Simulation summary

| crystal | symmetry | case | theory | remark | result | experiment |
|---|---|---|---|---|---|---|
| ScGe | Cmcm | +0.5% biaxial strain in the (100) plane | BLYP | - | theoretical energy gap 0.00 eV | - |
| Co2Fe5 | No. 69 | +1.6% (001) biaxial strain | PBEsol | - | distance from Fe to its farthest first-shell neighbor 2.461 angstrom; strain perpendicular to the (001) plane -1.173 % | - |
| CoCuNi | P3m1 | on the lattice of CoPdNi | PW91 | - | theoretical energy gap 0.00 eV | - |
| ZnFe2Al2O7 | C2/c | - | PBE+U | - | maximum local spin moment 4.260 μ_B | - |
| copper(II) oxide (CuO) | No. 225 | under 4 GPa pressure | r²SCAN | - | DOS(E_F) 0.702 states/eV per atom; mean magnitude of the group velocity on the Fermi surface 4.794 10⁵ m/s | - |
| Ni2RbAs2 | No. 139 | - | SevenNet-0 (machine-learned potential) | doubtful: it relaxed to a cell whose proportions differ from the given one's by over 8% | lowest ω_opt(Γ) (< 0 if imaginary) 67.42 cm⁻¹ | - |
| purple gold (AuAl2) | - | - | r2SCAN+D3(BJ) | - | theoretical energy gap 0.00 eV | band gap = 0 eV (a metal, no gap) |
| Ni3Y2PCl | No. 160 | - | PBE | - | electronic DOS in a window of about ±0.2 eV centered on the Fermi energy 0.504 states/eV per atom | - |
| lanthanum titanium trioxide (LaTiO3) | No. 156 | - | revPBE | - | electronic DOS in a window of about ±0.2 eV centered on the Fermi energy 0.450 states/eV per atom; spin polarization around the Fermi energy 98.89 %; maximum local spin moment 0.763 μ_B | LaTiO3 (Pnma): ordered moment = 0.57 μB (for Ti, at a low temperature, by neutron diffraction, on a powder) |
| AlAgOSe | No. 25 | under 0.5 GPa pressure | r2SCAN+D3(BJ) | doubtful | electronic DOS in a window of about ±0.2 eV centered on the Fermi energy 0.125 states/eV per atom | - |
| InGaAl2Sb4 | P3m1 | -3% biaxial strain in the (0001) plane | PBEsol | - | strain perpendicular to the (0001) plane 1.512 % | - |
| RbLaS2 | R-3m | +1% biaxial strain in the (0001) plane | PET-OMat-S (machine-learned potential) | without LO-TO splitting | maximum zone-center phonon frequency (no LO-TO splitting) 230 cm⁻¹ | - |
| MnCrAsCl | P3m1 | at 4 GPa | PBEsol | - | mean atomic volume 16.0 Å³ per atom | - |
| 4H-elemental silicon | - | - | PBE0 | - | theoretical energy gap 1.82 eV | Si (cubic, Fd-3m): band gap = 1.12 eV (298 K) |
| Ti3ZrHf2H6 | No. 6 | uniaxial [001] strain of -1.2% | PBE | - | lattice constant a 5.687 angstrom; unit-cell parameter b 3.130 angstrom; cell parameter along the c axis 7.673 angstrom; ρ 7.292 g/cm^3; nearest-neighbor distance averaged over all atoms 1.914 angstrom; minimum distance from H to its nearest neighbors 1.858 angstrom | - |
| Co3MgO4 | No. 6 | - | PET-OMat-S (machine-learned potential) | - | VRH shear modulus G 30.60 GPa; Hill Young's modulus E_H 85.10 GPa; Poisson's ratio from the Hill-averaged bulk and shear moduli 0.390; longitudinal sound velocity v_l (polycrystalline) 6.168 km/s; transverse wave speed c_T in a polycrystalline solid 2.615 km/s; Debye temperature (elastic) 381.3 K | - |
| TiHfSr2O6 | No. 123 | +3% (001) biaxial strain | MACE-MPA-0 (machine-learned potential) | - | strain energy per atom 24.41 meV atom⁻¹; average in-plane normal stress (+ tensile, − compressive) 9.277 GPa | - |
| Co3InSi6 | R-3m | - | PBE | - | lattice constant a 3.805 angstrom; cell parameter along the c axis 34.23 angstrom | - |
| AgCu2Al | P-6m2 | - | RPBE | - | theoretical energy gap 0.00 eV | - |
| HgLi2GeO4 | No. 20 | uniaxial [010] strain of +3% | PBEsol | - | mean atomic volume 12.7 Å³ per atom | - |
| ScAuO2 | No. 166 | - | PBE | - | mean atomic volume 14.2 Å³ per atom | - |
| CdAu4K2S4 | No. 72 | - | PET-MAD-S 1.6 (machine-learned potential) | - | mean atomic volume 25.1 Å³ per atom | volume = 24.60 Å³/atom (diffraction) |
| demicheleite-(Cl) (BiSCl) | Pnma | +1.5% biaxial strain in the (001) plane | LDA | - | strain energy per atom 1.851 meV atom⁻¹; average in-plane normal stress (+ tensile, − compressive) 0.816 GPa | - |
| ordered Mg0.5Zn0.5O | No. 166 | - | PW91 | - | mean atomic volume 9.9 Å³ per atom | - |
| Al2PBi | No. 166 | - | PBEsol | - | mean atomic volume 20.5 Å³ per atom | - |
| ScGa2B3P6 | No. 156 | with the lattice vectors of Ga2AlB3P6 | rev-vdW-DF2 | - | nearest-neighbor distance averaged over all atoms 2.180 angstrom; average distance from the Sc site to its 6 nearest neighbors 2.641 angstrom | - |
| NbTaLi2S6 | No. 146 | - | PBE | doubtful | average high-frequency dielectric constant 14.39; zero-frequency electronic refractive index (directional average) 3.794 | - |
| rhombohedral elemental antimony | No. 166 | +1.5% (0001) biaxial strain | PW91 | - | theoretical energy gap 0.00 eV | unstrained Sb (amorphous): band gap = 0.1 eV |
| Cd2Ge2S3Te | No. 47 | - | PBEsol | - | ΔH_f -0.28 eV per atom | - |
| GeSi11 | No. 115 | +3.6% (001) biaxial strain | PET-OMat-S (machine-learned potential) | - | mean atomic volume 21.5 Å³ per atom | - |
| ReWSe4 | No. 187 | - | PBE+D3(BJ) | - | ρ 9.664 g/cm^3; nearest-neighbor distance averaged over all atoms 2.530 angstrom; lattice constant a 3.278 angstrom; average distance from the Re site to its 6 nearest neighbors 2.523 angstrom | - |
| Al2BiLaO6 | No. 123 | - | PBE | - | lowest ω_opt(Γ) (< 0 if imaginary) -118.9 cm⁻¹; average high-frequency dielectric constant 6.057 | - |